Task: estimate the SevenNet-l3i5 (machine-learned potential) result for Ge1 O4 Si1 in F4̄3m, no. 216.
Answer: atomic volume 19.1 Å3/atom

Task: estimate the PET-OMat-S (machine-learned potential) result for ilmenite-type lithium niobate in R3̄, no. 148 (ε_biax = -2.4% in the (0001) plane).
Answer: atomic volume 11.2 Å3/atom
Measurements on unstrained LiNbO3 (R-3) find a volume of 11.26 Å³/atom (diffraction).

Task: estimate the PBEsol result for Ti3CN2 in C2/m.
Answer: atomic volume 9.5 Å3/atom

Task: estimate the EDIP (force field) result for 21R-silicon carbide (ε_biax = +1.2% in the (0001) plane).
Answer: atomic volume 10.6 Å3/atom
Measurements on unstrained SiC (P3m1) find a volume of 10.33 Å³/atom (diffraction).

Task: estimate the PBE result for Co3 Ge1 Li4 in R32, no. 155.
Answer: atomic volume 13.2 Å3/atom

Task: estimate the r2SCAN result for Ta3 V1 in Cmmm, no. 65.
Answer: atomic volume 17.1 Å3/atom

Task: estimate the PBE result for O6 Pb2 Sc1 Ta1 in Amm2, no. 38 (ε_biax = +3% in the (100) plane).
Answer: atomic volume 14.8 Å3/atom

Task: estimate the CHGNet 0.3.0 (machine-learned potential) result for Al1 N3 Ti4 in P6₃/mmc, no. 194 (ε_biax = -0.8% in the (0001) plane).
Answer: atomic volume 11.4 Å3/atom
Measurements on unstrained Al1 N3 Ti4 (P63/mmc) find a volume of 11.33 Å³/atom (diffraction).

Q: What does PBE give for Ge3 N8 Si3 in P6̄, no. 174 (under an applied pressure of 15 GPa)?
A: The atomic volume is 10.8 Å3/atom.

Q: What does PET-OMat-S (machine-learned potential) give for Ge1 Ni1 Pt1 Si1 in Pm, no. 6?
A: The atomic volume is 14.5 Å3/atom.

Q: What does PBE give for PtGe2 in Pnnm (+1% biaxial strain in the (100) plane)?
A: The atomic volume is 18.4 Å3/atom.
Measurements on unstrained PtGe2 (Pnnm) find a volume of 17.39 Å³/atom (diffraction).

Q: What does MACE-MPA-0 (machine-learned potential) give for Al5InGa2Sb2As6 in Pm (-1% uniaxial strain along [010])?
A: The atomic volume is 25.5 Å3/atom.

Q: What does PBEsol+D3(BJ) give for Au1 Li2 Sn1 in F4̄3m, no. 216 (under an applied pressure of 6 GPa)?
A: The atomic volume is 14.9 Å3/atom.
Experiment gives Au1 Li2 Sn1 (F-43m) at ambient pressure a volume of 16.68 Å³/atom (diffraction).

Q: What does PBEsol give for H4 Li4 O10 S1 Se1 in P1, no. 1?
A: The atomic volume is 10.7 Å3/atom.

Task: estimate the SevenNet-0+D3(BJ) (machine-learned potential) result for NaLaSn2O6 in Fm-3m (at 10 GPa).
Answer: atomic volume 12.6 Å3/atom

Q: What does PET-OMat-S (machine-learned potential) give for Ba1 O6 Pb1 Zr2 in P4/mmm, no. 123 (-1.5% uniaxial strain parallel to [110])?
A: The atomic volume is 14.8 Å3/atom.